DFT results

Calculations on NiIr₇ [Fm-3m] with DFT-r2SCAN yield a density of 20.96 g/cm³, a mean distance to the nearest neighbour of 2.699 Å, a lattice constant a of 7.635 Å and a mean distance from the Ni site to its 12 nearest neighbours of 2.699 Å. Calculations on LiCaScF₆ [P-6] with DFT (LDA) yield a theoretical smallest direct gap of 6.417 eV. Calculations on Ti₂Mo₂C₃ [C2/m] with MACE-MPA-0 (machine-learned potential) yield a shear modulus (Hill average) of 131.1 GPa, a Young's modulus (Hill average) of 326.5 GPa, a Poisson's ratio (Hill average) of 0.245, a longitudinal speed of sound in a polycrystal of 7.622 km/s, a transverse speed of sound in a polycrystal of 4.428 km/s and an elastic Debye temperature of 648.3 K. Calculations on Be₂ZnCdS₄ [Pc] with TASK yield a hole mass (harmonic mean over directions) of 0.622 m_e. With DFT-PBEsol, we obtain for Au₂AgCoIn₂ [P-4m2] (remark: not the ground state) a net moment of 0.27 μB per atom. Calculations on Cs₂PdF₆ [P-3m1] with DFT-PBEsol yield an energy of formation of -2.15 eV per atom. With PET-OMAD-S+D3(BJ) (machine-learned potential), we obtain for 1T-HfS₂ [P-3m1] (at 8 GPa) (remark: without LO-TO splitting) a top optical phonon of 372 cm⁻¹. Experiment gives HfS2 (1T, P-3m1) at ambient pressure a highest zone-centre phonon of 340.2 cm⁻¹ (300 K, Raman scattering). Calculations on TiIrPtAu [Pmmm] (on the lattice of TiIrPtNi) with DFT-HSE06 (remark: without LO-TO splitting) yield a top optical phonon of 272 cm⁻¹. Calculations on Ni₂Co₃ [I4/mmm] with DFT-HSE06 yield a theoretical band gap of 0.00 eV. With WC, we obtain for Ir2CuAl [Fm-3m] a density of states within about 0.2 eV of the Fermi level of 0.961 states/eV per atom and a mean Fermi velocity of 3.809 10⁵ m/s. With DFT-PBEsol, we obtain for Ni₃Sn [I4/mmm] (-3% biaxial strain in the (110) plane) a lowest optical phonon at the zone centre (negative if imaginary) of 169.1 cm⁻¹. With vdW-DF3-opt1, we obtain for YZn₄Ag [F-43m] a volume of 16.7 Å³ per atom. With DFT-HSE06, we obtain for Si₅C [P3m1] (+1.6% biaxial strain in the (0001) plane) a lowest optical phonon at the zone centre (negative if imaginary) of 109.2 cm⁻¹. With mBEEF, we obtain for Pb₃As₄ [P-43m] a volume of 30.7 Å³ per atom. Calculations on HfZr3C4 [Pm-3m] with OFR2 yield an energy of formation of -1.08 eV per atom. Calculations on In₂Bi₂Se₅ [P-3m1] with vdW-DF-C09 yield an energy of formation of -0.45 eV per atom. Calculations on SrSc₂Te₄ [P2/m] with GAM yield a mean electron mass of 0.54 electron masses. With GAM, we obtain for zinc-blende BeS [F-43m] (+1% biaxial strain in the (111) plane) a theoretical band gap of 3.72 eV. In the lab, unstrained BeS (F-43m) shows a band gap of 5.5 eV. Calculations on TiSn₃S₄Se₄ [P3m1] with HSE06+D3(BJ) yield an energy of formation of -0.70 eV per atom. Calculations on Co4SbAs3S4 [P1] with DFT-r2SCAN yield a highest zone-centre vibration of the computed cell of 408.6 cm⁻¹ and an energy of mixing from CoAsS and CoSbS in the Pca21 structure of 20.23 meV/atom. With MACE-MPA-0 (machine-learned potential), we obtain for Y₂AgAuTe [P-6m2] (at 6 GPa) a lowest optical phonon at the zone centre (negative if imaginary) of 45.67 cm⁻¹. With optB88-vdW, we obtain for TiV4Mo3 [P4/mmm] a density of states within about 0.2 eV of the Fermi level of 1.310 states/eV per atom. Calculations on zinc-blende MgSe [F-43m] (+1.5% biaxial strain in the (111) plane) with GW (G₀W₀@HSE06) yield a theoretical band gap of 4.43 eV. As measured, unstrained MgSe (zinc blende, F-43m) has a band gap of 4.05 eV (300 K). Calculations on ZnSiAsSb [Cc] with DFT-PBEsol (remark: without LO-TO splitting) yield a top optical phonon of 369 cm⁻¹.